DFT results

## Ba3Ge2Si2 (space group Immm)
PET-OMat-S (machine-learned potential) results
remark: without LO-TO splitting
highest zone-center phonon frequency: 361 cm-1

## carbon diselenide (CSe₂) (space group Pnma)
LDA results
remark: without LO-TO splitting
highest zone-center phonon frequency: 1312 cm-1

## AuCuZn₂ (space group Pmmn)
HSEsol results
volume: 14.0 Å³/atom
observed: AuCuZn2 (Fm-3m): volume 14.26 Å³/atom (diffraction)

## Sr4Hf3O10 (space group I4/mmm)
mBJ results
calculated smallest direct gap: 5.521 eV

## LaZrNO₂ (space group Pmma)
mBJ results
mean electron effective mass: 1.56 m_e

## AgZnBi (space group C2/m)
PET-OMat-S (machine-learned potential) results
lowest optical phonon at the zone centre (negative if imaginary): 38.12 cm⁻¹

## Cu₇Au₂ (space group P3̄1m)
SevenNet-l3i5 (machine-learned potential) results
volume: 13.4 Å³/atom

## TiSiC₂ (space group P6₃mc)
r²SCAN results
volume: 11.7 Å³/atom

## indium monotelluride (InTe) (space group Fm3̄m), +2.4% uniaxial strain along [111], other dimensions held
r²SCAN results
density of states within about 0.2 eV of the Fermi level: 0.496 states/eV per atom
mean Fermi velocity: 9.165 10⁵ m/s
energy relative to the unstrained cell: 3.506 meV/atom
uniaxial stress, positive in tension: 1.526 GPa

## In₅C₃P (space group P6₃mc)
SevenNet-0 (machine-learned potential) results
remark: without LO-TO splitting
highest zone-center phonon frequency: 564 cm-1

## Pt2AgIn4 (space group R-3m), on the lattice of Ni2AgIn4
BEEF-vdW results
density of states within about 0.2 eV of the Fermi level: 0.420 states/eV per atom

## Cr₃WB₄ (space group Pc), +2.4% biaxial strain in the (001) plane, other dimensions held
r²SCAN results
density of states within about 0.4 eV of the Fermi level: 0.582 states/eV per atom
energy relative to the unstrained cell: 23.58 meV/atom
mean in-plane stress, positive in tension: 16.91 GPa